1. wilkmanite (trinickel tetraselenide): DFT (PBE) mean atomic volume 16.9 A^3/atom [measured: volume 16.79 Å³/atom (diffraction)]
2. CsRbNa2Be2F8 (P3): MS2 mean atomic volume 17.1 A^3/atom